CoSr2Se4 in P4/nmm by r2SCAN meta-GGA -> density 4.37 g/cm³, energy above competing phases 212 meV/atom, cohesive energy 3.92 eV/atom, states at Fermi level 0.15 per eV per atom
MgSc2S4 (magnesium scandium sulfide) in Cmc2_1 by r2SCAN meta-GGA -> shear modulus 39 GPa, Young's modulus 100 GPa
Ga3MnK in Pm-3m by r2SCAN meta-GGA -> bulk modulus 55 GPa
Nb3Te in Pm-3n, (110) surface by r2SCAN meta-GGA -> work function 3.91 eV
AuCoCuSe3 in P3m1 by r²SCAN+rVV10 -> net moment 0.00 μB per atom
MoAgRbS4 in I-4 by HSE06 hybrid DFT -> calculated least direct gap 2.38 eV
RuCo5La4 in C2, double counting: fixed, bands: r2scan, kelvin: 600 by r²SCAN+DMFT at 600 K with a fixed double counting, paramagnetic -> paramagnet's gap by DMFT 0.0 eV, paramagnet's largest lasting local moment along one axis by DMFT 0.55 μB, largest instantaneous local moment along one axis by DMFT 1.53 μB
ScLa2N3 in C2/m by r2SCAN meta-GGA -> energy of formation -1.68 eV per atom
Na4PdPtTe4 in Pmc21 by HSE06 hybrid DFT -> calculated band gap 1.15 eV
WZrBaN4 in Pnma by r2SCAN meta-GGA -> net moment 0.00 μB per atom
RuWO4N in C2/c by r²SCAN+rVV10 -> volume 10.9 Å³ per atom
Ag5Nb3 in Cmmm by r2SCAN meta-GGA -> density 9.55 g/cm³, energy above competing phases 332 meV/atom, cohesive energy 3.87 eV/atom, states at Fermi level 0.74 per eV per atom
LiMgH3 in R3c by r2SCAN meta-GGA -> density 1.22 g/cm³, energy above competing phases 9 meV/atom, cohesive energy 2.40 eV/atom
PtIr2Zr in P4/mmm, (110) facet by r2SCAN meta-GGA -> surface energy 2.78 J/m²
NaGaH4 (sodium gallium hydride) in P2_1/c by r²SCANh -> volume 10.1 Å³ per atom [measured: NaGaH4 (Cmcm): volume = 13.32 Å³/atom (diffraction)]
Ti2TcO6 in Pbcn by r2SCAN meta-GGA -> net moment 0.33 μB per atom
Mo2Mg3H18 in P-3 by r²SCANh -> energy to give off H2 0.10 eV per molecule, mass that the first step gives off as H2 4.27 %
Y5B2 in P-6m2 by r2SCAN meta-GGA -> density 4.67 g/cm³, energy above competing phases 63 meV/atom, cohesive energy 4.92 eV/atom, states at Fermi level 0.60 per eV per atom
Ru3H in P6322 by r2SCAN meta-GGA -> calculated band gap 0.00 eV
CrBi2SbS6 in P2_1/c by r²SCAN+rVV10 -> volume 23.4 Å³ per atom
In3C5F5 in P1 by r²SCAN+rVV10 -> net moment 0.00 μB per atom
CdNa2K2P2 in R-3m by HSE06 hybrid DFT -> calculated least direct gap 1.62 eV, calculated band gap with spin-orbit coupling 1.28 eV
AlCu2Mn4Ge in I4mm by r2SCAN meta-GGA -> energy of formation -0.13 eV per atom
Mn3TiSc2Si3 in Amm2, (122) facet by r2SCAN meta-GGA -> surface energy 1.78 J/m²
VSbP in Pmm2 by r²SCAN+rVV10 (remark: the magnetic order is undecided) -> net moment 0.02 μB per atom
VOSe in P1 by r²SCAN+rVV10 (remark: the magnetic order is undecided) -> net moment 0.33 μB per atom
AlMn2AgTe4 in I-42m by r²SCAN+rVV10 -> shear modulus 14 GPa, Young's modulus 38 GPa
MgMo2Se7 in P1 by r²SCAN+rVV10 -> volume 23.0 Å³ per atom
MgSc4Si2 in P4/nmm by r2SCAN meta-GGA -> energy of formation -0.45 eV per atom
Co2Ni3 in I4/mmm by r2SCAN meta-GGA -> energy of formation -0.01 eV per atom
Sr5BaAs3 in Cmmm by r2SCAN meta-GGA -> net moment 0.00 μB per atom
Sc2SeS2 in C2/c by r²SCAN+rVV10 -> shear modulus 37 GPa, Young's modulus 96 GPa